Computed values

tetragonal SnGe3 (space group P-4m2) by PBEsol+SOC (remark: doubtful) -> DOS near EF (about ±0.2 eV) 0.059 states/eV per atom
rhombohedral SbBiSe2Te (space group R3m) by hybrid DFT (HSE06) (remark: doubtful: the step to a band edge, which was taken from another method's bands, may not hold here) -> computed Eg (direct) 0.182 eV [expt.: SbBiSe2Te (alloy, R-3m): band gap 0.26 eV (5 K, onset of infrared transmittance)]
orthorhombic Fe3CoNi8 (space group Pmmm) by DFT (PBEsol) -> total magnetic moment per atom 1.2 μB/atom
cubic V3Al2N (space group P4_132), +2% biaxial strain parallel to (001) by DFT (PBEsol) -> DOS near EF (about ±0.4 eV) 0.628 states/eV per atom, strain energy 11.22 meV/atom, average in-plane stress (tensile positive) 7.513 GPa
hexagonal Ta5C3 (space group P6_3/mcm) by DFT (PBEsol) -> heat of formation 0.0 eV/atom
rhombohedral In2Al3P2As3 (space group R3m) by r2SCAN+D4 -> heat of formation -0.5 eV/atom
tetragonal Ba2RuTaO6 (space group P4/mmm) by DFT-LDA -> heat of formation -3.1 eV/atom
monoclinic magnesium metasilicate (MgSiO3) (space group Cm) by MACE-MPA-0 (machine-learned potential) -> G_Hill 32.81 GPa, Young's modulus E in the Hill approximation 86.71 GPa, VRH Poisson's ratio 0.321, longitudinal wave speed cL in a polycrystal 6.388 km/s, transverse sound velocity vt of the polycrystalline aggregate 3.279 km/s, ΘD (elastic) 492.8 K [expt.: MgSiO3 (Pbca): Debye temperature 732 K (single crystal, from elastic constants, mean sound speed from measured single-crystal elastic constants); MgSiO3 (bridgmanite (perovskite)): shear modulus 175 GPa (polycrystal, 298 K, Brillouin scattering); MgSiO3 (bridgmanite, Pnma): transverse speed of sound 6.69 km/s; MgSiO3 (enstatite, Pbca): Poisson's ratio 0.22; MgSiO3 (perovskite, Pnma): longitudinal speed of sound 10.88 km/s (298 K); MgSiO3 (phase not stated): Young's modulus 90 GPa (ceramic)]
monoclinic titanium orthosilicate (TiSiO4) (space group P2_1) by DFT (r2SCAN) (remark: doubtful) -> harmonic average of the effective mass of holes over crystal directions 1.795 m₀
orthorhombic Pb2SnTiO6 (space group Pmm2) by DFT (PBE) -> computed Eg (direct) 2.197 eV
hexagonal manganese telluride (MnTe) (space group P6_3/mmc), +2.4% biaxial strain parallel to (0001) by DFT (PBEsol) -> strain along the (0001) plane normal -2.014 %
tetragonal aluminum tantalate (AlTaO4) (space group P-4m2) by DFT (PBE) -> heat of formation -2.7 eV/atom
hexagonal CsAlSiO4 (space group P6_3) by DFT (PBE) -> heat of formation -2.8 eV/atom
hexagonal Rb6NiO4 (space group P6_3mc) by PBE+U -> total magnetic moment per atom 0.2 μB/atom
trigonal PbMg5Se6 (space group P3m1) by MACE-MPA-0 (machine-learned potential) -> atomic volume 29 A^3/atom
cubic Sc3SnC (space group Pm-3m) by PET-MAD-S 1.6 (machine-learned potential) -> heat of formation -0.9 eV/atom
hexagonal iron(II) sulfide (FeS) (space group P6_3/mmc) by DFT (PBE) -> ρ_calc 5.965 g/cm^3, mean nearest-neighbor separation 2.306 Å, unit cell dimension a 3.331 Å, lattice parameter c 5.095 Å, ⟨d⟩ from the Fe site to its 8 NNs 2.367 Å [expt.: FeS (troilite, P-62c): density 4.84 g/cm³ (X-ray density)]
HfZrTi2O8 (space group Imm2) by DFT (PBEsol) (remark: doubtful: it includes the strain energy of another functional's geometry) -> heat of formation -3.3 eV/atom
monoclinic Pb3Zr2HfO9 (space group Pm), same cell size and shape as Pb3Zr2TiO9 by DFT (PBE) -> computed VBM–CBM gap 2.5 eV
trigonal CdZn2O3 (space group P3m1) by hybrid DFT (HSE06) -> computed Eg (direct) 1.400 eV
Li8MnO6 (space group R-3), at 2.5 GPa by SevenNet-l3i5 (machine-learned potential) -> atomic volume 8 A^3/atom
hcp Cu (space group P63/mmc) by DFT (r2SCAN) -> DOS near EF (about ±0.2 eV) 0.310 states/eV per atom, average Fermi velocity 10.09 10⁵ m/s
cubic In4SbAs3 (space group P-43m) by MS2 -> heat of formation -0.2 eV/atom
tetragonal RbKCl2 (space group P4/mmm) by DFT (PBE) -> softest optical mode frequency at q = 0 (negative if unstable) 29.00 cm⁻¹, ε∞ (isotropic average) 2.572, orientationally averaged refractive index in the long-wavelength limit 1.604, linear birefringence (e-ray index minus o-ray index) 0.000
trigonal Re4S3Se3Te2 (space group P3m1), same cell size and shape as W4S3Se3Te2 by DFT-LDA -> DOS near EF (about ±0.4 eV) 0.809 states/eV per atom, largest single-site spin moment (m_max) 0.052 μB
tetragonal PbZrO2Br2 (space group P4mm) by PBE+D3(BJ) -> CBM effective mass 1.22 m₀
trigonal lanthanum scandate (LaScO3) (space group P3m1), P = 4 GPa by mBJ (remark: doubtful) -> harmonic average of the effective mass of holes over crystal directions 2.432 m₀
rhombohedral InGaPAs (space group R3m), ε_[0001] = -0.75%, uniaxial by DFT (PBEsol) (remark: without LO-TO splitting) -> top zone-centre optical mode 318 cm⁻¹
cubic cadmium telluride (CdTe) (space group Fm-3m), same cell size and shape as YbTe by PET-OMat-S (machine-learned potential) (remark: without LO-TO splitting) -> top zone-centre optical mode 82 cm⁻¹ [expt.: unstrained CdTe (F-43m): highest zone-centre phonon 141 cm⁻¹ (Raman scattering)]
tetragonal lithium titanium silicate (Li2TiSiO5) (space group P4/nmm), +0.75% biaxial strain parallel to (001) by PET-OMat-S (machine-learned potential) -> strain energy 0.721 meV/atom, average in-plane stress (tensile positive) 1.500 GPa
rhombohedral InGa2AlO6 (space group R3), ε_[1-100] = -3%, uniaxial by MACE-MPA-0 (machine-learned potential) -> atomic volume 10 A^3/atom
rutile-type ruthenium dioxide, -3.6% biaxial strain parallel to (001) by PET-OMAD-S (machine-learned potential) -> atomic volume 10 A^3/atom [expt.: unstrained RuO2 (P42/mnm): volume 10.46 Å³/atom (diffraction)]